DFT results

Within PBEsol, the neutral cesium vacancy (VCs) in Cs2K2HgAs2 in R-3m, rhombohedral (28-atom cell) is found to have a calculated widest gap near the Fermi level of 0.744 eV and a calculated gap between filled and empty levels of 0.000 eV. Within HSE06, Ca substituting for Sn in Cu2ZnSnSe4 in I-42m (1 in 4) (remark: doubtful) is found to have a calculated widest gap near the Fermi level of 0.574 eV. In the lab, undoped Cu2ZnSnSe4 (I-4) shows a band gap of 1.0 eV. Within r2SCAN, an oxygen atom occupying a fluorine lattice site (OF) in RbAgPtF6 in P312, trigonal (16.7% O) is found to have a calculated widest gap near the Fermi level of 1.357 eV and a calculated gap between filled and empty levels of 0.608 eV. monoclinic BaBiO3 in C2/m, monoclinic was studied in HSE06, where its calculated widest gap near the Fermi level equals 0.708 eV and its calculated gap between filled and empty levels equals 0.708 eV. Within r2SCAN, a ruthenium atom occupying a hafnium lattice site (RuHf) in HfSe3 in P21/m, monoclinic (1 in 8) is found to have a calculated widest gap near the Fermi level of 0.548 eV and a calculated gap between filled and empty levels of 0.548 eV. In experiments on undoped HfSe3 (ZrSe3 type, P21/m), the optical gap is 1.02 eV (diffuse reflectance spectroscopy). Neutral germanium on the tin site (GeSn) in GeSiCSn in I212121, orthorhombic (32-atom cell) was studied in HSE06, where its calculated widest gap near the Fermi level equals 1.008 eV and its calculated gap between filled and empty levels equals 1.008 eV. The neutral fluorine interstitial (F_i) in SrCaCr2O8 in I-4m2, tetragonal (36-atom cell) was studied in DD-r2SCANH, where its calculated widest gap near the Fermi level equals 4.252 eV, its calculated gap between filled and empty levels equals 4.252 eV, its net spin moment of the cell equals 1 μB and its largest spin moment on one atom equals 0.635 μB. Dion–Jacobson layered perovskite CsBiNb2O7 was studied in LC-ωPBE, where its calculated widest gap near the Fermi level equals 9.119 eV and its calculated gap between filled and empty levels equals 9.119 eV. A sulfur atom occupying an oxygen lattice site (SO) (site 2 of 4) in Ti3SnO8 in P2, monoclinic (1 in 16) was studied in HSE06, where its calculated widest gap near the Fermi level equals 2.752 eV and its calculated gap between filled and empty levels equals 2.752 eV. Zn2SSe in Pm, monoclinic was studied in HSE06, where its calculated widest gap near the Fermi level equals 2.672 eV and its calculated gap between filled and empty levels equals 2.672 eV. Os substituting for Fe in FeGa3 in P42/mnm (1 in 8) was studied in PBEsol, where its calculated widest gap near the Fermi level equals 0.314 eV and its calculated gap between filled and empty levels equals 0.314 eV. A neutral O interstitial in Hf2WIrO8 in Cmmm (24-atom cell) was studied in HSE06, where its calculated widest gap near the Fermi level equals 2.218 eV, its calculated gap between filled and empty levels equals 2.218 eV, its net spin moment of the cell equals 0.000 μB and its largest spin moment on one atom equals 0.000 μB. Within HSE06, the neutral helium interstitial (He_i) in CsMg2Zn2As3 in Pmmm, orthorhombic (32-atom cell) is found to have a calculated widest gap near the Fermi level of 1.492 eV and a calculated gap between filled and empty levels of 1.492 eV. Within HSE06, a mercury atom occupying a silver lattice site (HgAg) (site 2 of 2) in NaScAg2Cl6 in R3, rhombohedral (1 in 8) is found to have a calculated widest gap near the Fermi level of 1.743 eV, a calculated gap between filled and empty levels of 1.207 eV, a net spin moment of the cell of 1 μB and a largest spin moment on one atom of 0.446 μB. Within DD-r2SCANH, SnS2 in Fd-3m, cubic is found to have a calculated widest gap near the Fermi level of 2.406 eV and a calculated gap between filled and empty levels of 2.406 eV. In experiments on SnS2 (2H polytype, hexagonal layered, P-3m1), the band gap is 2.25 eV (single crystal, 300 K, FTIR optical absorption). A selenium atom occupying an oxygen lattice site (SeO) (site 4 of 10) in BaTa6O16 in Amm2, orthorhombic (1 in 32) was studied in HSE06, where its calculated widest gap near the Fermi level equals 2.839 eV and its calculated gap between filled and empty levels equals 2.839 eV. Cd3HgS3Se in Amm2 was studied in HSE06, where its calculated widest gap near the Fermi level equals 1.402 eV and its calculated gap between filled and empty levels equals 1.402 eV. Within HSE06, a germanium atom occupying a phosphorus lattice site (GeP) in RbAu2PSe4 in I222, orthorhombic (1 in 4) is found to have a calculated widest gap near the Fermi level of 1.819 eV and a calculated gap between filled and empty levels of 0.000 eV. Si substituting for Ga in Ga2AlAs3 in I-4m2 (under -1.2% of biaxial strain in the (001) plane, 1 in 10) was studied in PBEsol, where its calculated widest gap near the Fermi level equals 0.827 eV and its calculated gap between filled and empty levels equals 0.000 eV. ZnWO4 in P2/c, monoclinic was studied in PBEsol0, where its calculated widest gap near the Fermi level equals 5.217 eV and its calculated gap between filled and empty levels equals 5.217 eV. Within PBEsol, a carbon atom occupying a gallium lattice site (CGa) in hexagonal YGaO3 in P63cm, hexagonal (1 in 6) is found to have a calculated widest gap near the Fermi level of 2.352 eV and a calculated gap between filled and empty levels of 0.000 eV. NbGa5Se9 in P1, triclinic (close pair) was studied in HSE06, where its calculated widest gap near the Fermi level equals 1.244 eV, its calculated gap between filled and empty levels equals 1.244 eV and its interaction energy of the pair (negative for attraction) equals -0.526 eV. Within RS-DDH, AuSbOS in P21, monoclinic is found to have a calculated widest gap near the Fermi level of 2.394 eV and a calculated gap between filled and empty levels of 2.394 eV. Tl substituting for Hg in Mg2HgSe3 in Cc (1 in 6) was studied in HSE06, where its calculated widest gap near the Fermi level equals 1.167 eV, its calculated gap between filled and empty levels equals 0.290 eV and its largest spin moment on one atom equals 0.206 μB.